{"compound": "cesium peroxide", "space_group": "No. 64", "method": "DFT (LDA)", "mean atomic volume [Å^3/atom]": 24, "measured": "CsO (Immm): volume 26.11 Å³/atom (diffraction)"}
{"compound": "MgYInCu", "space_group": "No. 216", "method": "DFT (r2SCAN)", "mean atomic volume [Å^3/atom]": 21}
{"compound": "KHO", "space_group": "No. 36", "method": "DFT (r2SCAN)", "mean atomic volume [Å^3/atom]": 14, "measured": "KHO (P21/c): volume 14.04 Å³/atom (diffraction)"}
{"compound": "B2 CoGa", "method": "DFT (LDA)", "mean atomic volume [Å^3/atom]": 11, "measured": "volume 11.98 Å³/atom (diffraction)"}
{"compound": "lithium stannate", "space_group": "No. 65", "system": "-1.2% uniaxial strain along [100]", "method": "rigid-ion Morse (force field)", "mean atomic volume [Å^3/atom]": 10}
{"compound": "Ca3MgCu2", "space_group": "No. 123", "method": "r2SCAN+SOC", "mean atomic volume [Å^3/atom]": 25}
{"compound": "PtSSe", "space_group": "No. 12", "method": "optPBE-vdW", "mean atomic volume [Å^3/atom]": 23}
{"compound": "RbTlAu2Te2", "space_group": "No. 12", "method": "PET-MAD-S 1.6 (machine-learned potential)", "mean atomic volume [Å^3/atom]": 32}
{"compound": "HfZr4Cu", "space_group": "P4/mmm", "method": "DFT (PBEsol)", "mean atomic volume [Å^3/atom]": 20}
{"compound": "KRhF6", "space_group": "No. 148", "method": "SevenNet-l3i5 (machine-learned potential)", "mean atomic volume [Å^3/atom]": 19}
{"compound": "BaMg4GeSi2", "space_group": "No. 123", "method": "PET-OMat-S (machine-learned potential)", "mean atomic volume [Å^3/atom]": 23}
{"compound": "MgIn2Te4", "space_group": "I-42m", "method": "DFT (r2SCAN)", "mean atomic volume [Å^3/atom]": 36}